HfTa$_{2}$W$_{3}$ [Cmm2, No. 35] | optPBE-vdW | density of states within about 0.2 eV of the Fermi level: 0.933 states/eV per atom
KAlS$_{2}$ [I$\bar{4}$m2, No. 119] | DFT-HSE06 | volume: 22.8 Å³ per atom
beta1-divanadium hydride | PBEsol+DMFT | calculated band gap: 0.00 eV [measured: VH0.5 (alloy): band gap = 0 eV (a metal, no gap)]
ordered WSe$_{1.5}$Te$_{0.5}$ [P$\bar{6}$m2, No. 187] | SCAN+rVV10 (remark: doubtful) | mean electron mass: 0.43 electron masses
Zr$_{3}$C$_{2}$As [P6$_{3}$/mmc, No. 194] | DFT-PBEsol | elastic constant C33: 324.6 GPa | elastic constant C44: 154.8 GPa | Poisson's ratio (Hill average): 0.258 | longitudinal speed of sound in a polycrystal: 6.970 km/s | transverse speed of sound in a polycrystal: 3.981 km/s | elastic Debye temperature: 535.4 K
LaIn [Imma, No. 74] | DFT-PBEsol | energy of formation: -0.53 eV per atom
AlN (aluminum nitride) [F$\bar{4}$3m, No. 216], uniaxially strained by -3% along [110] | DFT-r2SCAN | volume: 10.3 Å³ per atom [measured: unstrained AlN (P63mc): volume = 10.43 Å³/atom (diffraction)]
MgZn$_{2}$Se$_{3}$ [P31m, No. 157] | DFT-PBEsol | energy of formation: -0.84 eV per atom
MoCo2B2 [I4/mmm] | DFT-r2SCAN | density of states within about 0.2 eV of the Fermi level: 0.595 states/eV per atom | Drude plasma energy (mean over directions): 5.199 eV | Drude plasma energy (in the basal plane): 4.223 eV | Drude plasma energy (along c): 6.741 eV | resistivity times mean free path, ρλ (mean over directions): 7.964 10⁻¹⁶ Ω m² | resistivity times mean free path, ρλ (in the basal plane): 11.48 10⁻¹⁶ Ω m²
cotunnite HfO2 [Pnma], -3% uniaxial strain along [010], other dimensions held | DFT-PBEsol (remark: without LO-TO splitting) | top optical phonon: 715 cm⁻¹ [measured: unstrained HfO2 (monoclinic, P21/c): highest zone-centre phonon = 774 cm⁻¹ (highest Raman-active mode, Raman spectroscopy)]
VTiSiC3 [P3m1] | DFT-r2SCAN | volume: 11.6 Å³ per atom
Pd2CuSn4 [R-3m], +1.6% biaxial strain in the (10-10) plane, other dimensions held | DFT-HSE06 | calculated band gap: 0.00 eV
BaPd2Cu3 [P6/mmm] | DFT-r2SCAN | resistivity times mean free path, ρλ (along c): 16.83 10⁻¹⁶ Ω m²
RbAuO2 [Cmcm] | DFT-r2SCAN | volume: 21.6 Å³ per atom [measured: volume = 20.89 Å³/atom (diffraction)]
YTaN2O [Ima2] | DFT-PBEsol | volume: 12.2 Å³ per atom
MoFe2Ni [P4/mmm], at 2.5 GPa | PBEsol+DMFT | largest lasting moment of a d shell in the paramagnet: 0.771 μB | largest instantaneous moment of a d shell: 1.957 μB | mass enhancement of the quasiparticles: 2.038